{"compound": "CaPbO3", "space_group": "Pnma", "method": "r²SCAN", "mean atomic volume [Å³/atom]": 14}
{"compound": "Na2O2", "space_group": "Immm", "measured": "Na2O2 (P-62m): volume = 12.48 Å³/atom (diffraction)", "method": "HSE06", "mean atomic volume [Å³/atom]": 13}
{"compound": "CoGa3Mg2", "space_group": "P6_3/mmc", "method": "r²SCAN", "mean atomic volume [Å³/atom]": 16}
{"compound": "As2Cu9S12Sb", "space_group": "I-42m", "method": "HSE06", "mean atomic volume [Å³/atom]": 19}
{"compound": "Bi24OsAs7S48", "space_group": "P1", "method": "r2SCAN+rVV10", "mean atomic volume [Å³/atom]": 25}
{"compound": "Cs12F28Ir3Mo", "space_group": "Immm", "method": "r²SCAN", "mean atomic volume [Å³/atom]": 21}
{"compound": "As2Br2Rb5", "space_group": "C2/m", "method": "r2SCAN+rVV10", "mean atomic volume [Å³/atom]": 38}
{"compound": "Ag16Cu8P7PdSe32", "space_group": "P1", "method": "r²SCAN", "mean atomic volume [Å³/atom]": 23}
{"compound": "C2Nb4Zn", "space_group": "P6_3/mmc", "method": "r²SCAN", "mean atomic volume [Å³/atom]": 14}
{"compound": "Ga3O7SrY", "space_group": "Cmm2", "method": "r²SCAN", "mean atomic volume [Å³/atom]": 14}
{"compound": "Ge2MnTe4", "space_group": "R-3m", "method": "r2SCAN+rVV10", "mean atomic volume [Å³/atom]": 27}
{"compound": "BaBi2Ta2O9", "space_group": "I4/mmm", "measured": "volume = 14.09 Å³/atom (diffraction)", "method": "r²SCAN", "mean atomic volume [Å³/atom]": 14}
{"compound": "B6Ca3O18Ti2Zr", "space_group": "P-3", "method": "r²SCAN", "mean atomic volume [Å³/atom]": 11}
{"compound": "RhRu11O48", "space_group": "C2", "method": "r2SCAN+rVV10", "mean atomic volume [Å³/atom]": 14}
{"compound": "Hg4Te3S", "space_group": "I-42m", "method": "r2SCAN+rVV10", "mean atomic volume [Å³/atom]": 32}
{"compound": "YRh3", "space_group": "P63/mmc", "method": "r2SCAN+rVV10", "mean atomic volume [Å³/atom]": 17}